Calculated properties

According to GGA-PBE, a (100)-oriented GaIn₂N₃ surface in I4̄m2 (5.2 Å thin film) has a VBM depth below vacuum of 5.1 eV.
According to HSE06@PBE, a (010)-oriented Zn₂MgS₃ surface in Cm (11.5 Å thin film) has a VBM depth below vacuum of 6.8 eV.
At the GGA-PBE level, a (112̄0)-oriented ordered Sc₀.₇₅Al₀.₂₅N surface in R3̄m (6.2 Å thin film) shows a VBM depth below vacuum of 3.6 eV.
At the r2SCAN+D3(BJ)-ATM level, a sheet of Sn4SSe7 in Pm (2 layers) (remark: doubtful) shows a VBM depth below vacuum of 6.4 eV.
According to HSE, a (010)-oriented ordered CdSe₀.₄Te₀.₆ surface in Cm (6.9 Å thin film) has a VBM depth below vacuum of 6.0 eV.
According to GGA-PBEsol, a (001)-oriented pyrite PtP₂ surface (11.4 Å thin film) has a VBM depth below vacuum of 5.4 eV.
At the GGA-PBE level, a (100)-oriented CdZn₂O₃ surface in Cmc2₁ (15.4 Å thin film) shows a VBM depth below vacuum of 6.3 eV.
At the r²SCAN level, the (0001) surface of beta-Sn3N4 in P63/m (3.4 Å film) shows a VBM depth below vacuum of 6.3 eV. In experiments on Sn3N4 (Fd-3m), the ionisation energy is 5.9 eV (film).
According to GGA-PBE, a (112̄0)-oriented GaIn₂As₃ surface in P3m1 (10.7 Å thin film) has a VBM depth below vacuum of 4.9 eV.
According to PBE+D3(BJ), a sheet of BiSb3Se2Te4 in Cm (2 layers) (remark: doubtful) has a VBM depth below vacuum of 4.8 eV.
At the HSE level, a Si-on-Bi substitution in a sheet of BiTeI (doped with 8.33% silicon, biaxially strained in-plane by +0.75%) (remark: doubtful) shows a VBM depth below vacuum of 5.7 eV.
At the r²SCAN level, a (112̄0)-oriented CuPt-ordered In₀.₅Al₀.₅P surface (10.1 Å thin film) shows a VBM depth below vacuum of 5.7 eV.